Calculated properties

At the PBEsol level, Mg6CdZnO8 [P4/mmm] (+2% uniaxial strain along [001], other dimensions held) shows a mean electron mass of 0.26 electron masses.
According to PBE, NbMnFe$_4$ [P-6m2, No. 187] (+3% equibiaxial strain in (0001)) has a density of states within about 0.4 eV of the Fermi level of 0.978 states/eV per atom, a spin polarisation near the Fermi level of 1.57 %, a largest spin moment on one atom of 3.386 μB, an energy relative to the unstrained cell of 21.33 meV/atom and a mean in-plane stress, positive in tension of 8.645 GPa.
At the PBE+D2 level, selenium [Pm-3m, No. 221] (remark: doubtful) shows an energy relative to the C2/m structure of 4.94 meV/atom.
At the PBEsol level, Ga$_3$AlN$_2$As$_2$ [Cmm2, No. 35] shows a volume of 16.2 Å³ per atom.
At the HSE06@PBE level, TaNbO5 [Pmn21] shows a calculated band gap of 3.99 eV.
At the optB86b-vdW level, Ag2CaNI [P4/mmm] (on the lattice of Na2CaNI) shows a density of states at the Fermi level of 0.070 states/eV per atom.
According to PET-OMAD-S (machine-learned potential), Ca$_3$SiS [Pm-3m, No. 221] has a shear modulus (Hill average) of 31.19 GPa, a Young's modulus (Hill average) of 76.11 GPa, an elastic constant C11 of 125.1 GPa, an elastic constant C12 of 5.44 GPa and an elastic constant C44 of 19.53 GPa.
At the LDA level, an ultrathin sheet of VSn$_3$S$_8$ shows a net moment of 0.07 μB per atom.
According to PBEsol, La4YLuO9 [Cm] (+1% biaxial strain in the (100) plane) has a lattice constant a of 13.41 Å, a lattice constant b of 3.883 Å, a lattice constant c of 8.979 Å, a density of 7.066 g/cm³, a mean distance to the nearest neighbour of 2.290 Å and a shortest distance from Y to its first shell of neighbours of 2.217 Å.
According to mBJ, CuGaW$_2$O$_8$ [P2, No. 3] has a calculated band gap of 0.61 eV.
According to PBEsol, stishovite (silicon dioxide) [P4$_2$/mnm, No. 136] (strained +2.4% in shear between [001] and [100]) has a calculated band gap of 5.01 eV. When unstrained SiO2 (P42/mnm) is measured, the optical gap is 8.75 eV (single crystal, 290 K, optical absorption threshold).
At the PBE level, K$_2$CdSe$_2$O$_6$ [R-3m, No. 166] (+1% equibiaxial strain in (0001)) shows a strain normal to the (0001) plane of -0.650 %.
According to PBE, WMoN$_2$ [Cm, No. 8] has a volume of 10.2 Å³ per atom.
According to r2SCAN, B1 magnesium sulphide has a shear modulus (Hill average) of 58.34 GPa, a Young's modulus (Hill average) of 141.2 GPa, an elastic constant C11 of 153.8 GPa, an elastic constant C12 of 44.68 GPa and an elastic constant C44 of 60.99 GPa.
According to PET-OMat-S (machine-learned potential), SnSi$_2$CGe$_2$ [Imm2, No. 44] has an energy of formation of 0.36 eV per atom.
According to PBE, GaAlO$_3$ [Cm, No. 8] (-2% equibiaxial strain in (001)) has a volume of 10.0 Å³ per atom.
At the PBE level, PtNi$_2$IrGe$_2$Si$_2$ [Pm, No. 6] (remark: doubtful: it includes the strain energy of another functional's geometry) shows an energy of formation of -0.42 eV per atom.
According to LDA, InPbSi [P6$_3$/mmc, No. 194] has a density of states within about 0.2 eV of the Fermi level of 0.401 states/eV per atom.
At the WC level, Y$_3$AlN$_4$ [Cmmm, No. 65] (Immm ordered phase, 42% dissimilar pairs) shows an energy relative to the Cmmm order of 0.000 meV/atom.
According to LDA (VWN)+SOC, SnCdTe$_2$ [P4/mmm, No. 123] has a density of states within about 0.2 eV of the Fermi level of 0.258 states/eV per atom and a mean Fermi velocity of 6.292 10⁵ m/s.
At the PBEsol level, Hf$_2$Li [I4/mmm, No. 139] shows a bulk modulus of 47 GPa.
At the PBE level, GeSi$_7$C$_8$ [Pm, No. 6] shows a hole mass (harmonic mean over directions) of 0.655 m_e.
At the r2SCAN level, an ultrathin sheet of MoSSe shows a work function of 4.88 eV.
According to PBE, AuCu3-type YIn$_3$ has a density of states within about 0.2 eV of the Fermi level of 0.464 states/eV per atom, a shear modulus (Hill average) of 25.05 GPa, a Young's modulus (Hill average) of 65.06 GPa, an elastic constant C11 of 84.67 GPa, an elastic constant C12 of 38.36 GPa and an elastic constant C44 of 26.40 GPa.
At the SevenNet-0 (machine-learned potential) level, GeHfO4 [Cmmm] (remark: without LO-TO splitting) shows a top optical phonon of 767 cm⁻¹.
According to PBEsol, Sn$_3$SiO$_8$ [Cmmm, No. 65] has a density of 6.456 g/cm³, a mean distance to the nearest neighbour of 1.912 Å, a lattice constant a of 6.526 Å, a lattice constant b of 6.542 Å and a lattice constant c of 6.171 Å.
According to PBEsol+D3, lonsdaleite (carbon) [P6$_3$/mmc, No. 194] (at 8 GPa) has a hole mass (harmonic mean over directions) of 0.452 m_e. Experiment gives C (diamond, Fd-3m) a hole mass of 1.1 m_e (single crystal, effective mass from Hall data, natural p-type, Hall measurements).
According to MACE-MPA-0 (machine-learned potential), PbSbAsO$_6$ [P312, No. 149] has an energy of formation of -1.52 eV per atom.
According to PBEsol, Hf3Ge2 [P4/mbm] (+3.6% uniaxial strain along [110], other dimensions held) has a density of states within about 0.2 eV of the Fermi level of 0.700 states/eV per atom, an energy relative to the unstrained cell of 17.74 meV/atom and a uniaxial stress, positive in tension of 8.011 GPa.
According to PBEsol, Ni$_5$Au$_2$ [C2/m, No. 12] (-1% equibiaxial strain in (001)) has a density of states within about 0.2 eV of the Fermi level of 1.747 states/eV per atom, a spin polarisation near the Fermi level of -78.12 % and a largest spin moment on one atom of 0.560 μB.
According to PBE, C14 HfFe$_2$ [P6$_3$/mmc, No. 194] has a net moment of 1.00 μB per atom. Measurements on HfFe2 (Fd-3m) find a saturation moment per atom of 1.12 μB (4.2 K, saturation magnetization).
According to r2SCAN, YbSnWO$_6$ [P4mm, No. 99] (at 3 GPa) has a density of states within about 0.2 eV of the Fermi level of 0.660 states/eV per atom.